compound	space group	case	method	remark	calculated energy gap [eV]	measured
YCl3	-	free-standing 2D crystal, biaxial strain ε∥ = -1.5%	HSE06@PBE	-	6.6	-
Na3OI	#221	(001) in-plane biaxial strain of -2.4%	HSE06@PBE	-	3.6	-
W4PBr	P4mm	-	r²SCAN+rVV10	-	0.0	-
SrCaHfZrO6	#216	pressure: 6 GPa	HSE06@PBE	-	5.4	-
GaAlPSb	#25	using the GaAlAsSb cell parameters	PBE	doubtful: the gap is so narrow that the bands may be crossed or inverted	0.1	-
Si3Ge	P-4m2	-	PBEsol	-	0.2	-
PbFCl	#194	uniaxially strained by -0.5% along [0001]	HSE06	-	4.5	unstrained PbFCl (P4/nmm): band gap = 5.2 eV (single crystal, reflection spectroscopy)
LiZrPt2	#225	pressure: 2 GPa	PBE	-	0.0	-